| Compound | Space group | System | Functional | Remark | Result | experiment |
|---|---|---|---|---|---|---|
| tetragonal Ni4Cu5 | I4/mmm | - | r²SCAN+rVV10 | - | total magnetic moment per atom 0.00 μB per atom | - |
| cubic manganese chromite (MnCr2O4) | Fd-3m | (100) face | r²SCAN+U | - | specific surface energy 1.52 J/m² | - |
| cubic BaSrNb2O6 | Fm-3m | - | DFT-r2SCAN | - | bulk modulus B_0 188 GPa | - |
| tetragonal CePd2Al2 | P4/nmm | - | DFT-r2SCAN | the magnetic order is undecided | total magnetic moment per atom 0.25 μB per atom | - |
| hexagonal HfCuGa | P6_3/mmc | - | DFT-r2SCAN | - | theoretical density 10.80 g cm⁻³; energy relative to the most stable decomposition products 44 meV/atom; cohesive energy 4.79 eV atom⁻¹; DOS at E_F 0.62 per eV per atom | - |
| LaAgCdAs2 | P3m1 | - | DFT-HSE06 | - | computed minimum direct band gap 1.04 eV; computed E_g^SOC 0.94 eV | - |
| orthorhombic TiCoP | Pnma | - | DFT-r2SCAN | - | bulk modulus B_0 226 GPa | - |
| tetragonal FeIr4 | I4/m | isolated Pt solute atom | DFT-r2SCAN | - | dissolution energy of platinum 0.01 eV; Pt solution enthalpy at saturation 0.32 eV; Pt impurity relaxation volume Ω_rel 1.1 Å3 | - |
| rhombohedral Cs4CaI6 | R-3c | (11-20) face | r²SCAN+rVV10 | - | specific surface energy 0.17 J/m² | - |
| monoclinic Mg8FeIn7F40 | C2 | - | DFT-HSE06 | - | computed electronic band gap 5.33 eV | - |
| Ca2CoIrO6 | P21/c | - | DFT-r2SCAN | - | computed electronic band gap 0.23 eV | - |
| orthorhombic cesium tungstate (Cs2WO4) | Pnma | (012) face | r²SCAN+rVV10 | perhaps lowered by a distortion | specific surface energy 0.38 J/m² | - |
| GdSn3 | Pm-3m | - | DFT-r2SCAN | - | V/N 26.0 A^3/atom | volume 25.46 Å³/atom (diffraction) |
| scheelite-type calcium molybdate | - | - | DFT-HSE06 | - | V/N 13.1 A^3/atom | volume 12.98 Å³/atom (diffraction) |
| Ga3SiCN3 | P3m1 | - | DFT-r2SCAN | - | theoretical density 5.45 g cm⁻³; energy relative to the most stable decomposition products 82 meV/atom; cohesive energy 4.94 eV atom⁻¹ | - |
| Cu21Ag19 | P1 | (01-1) surface | RPBE | - | specific surface energy 0.76 J/m² | - |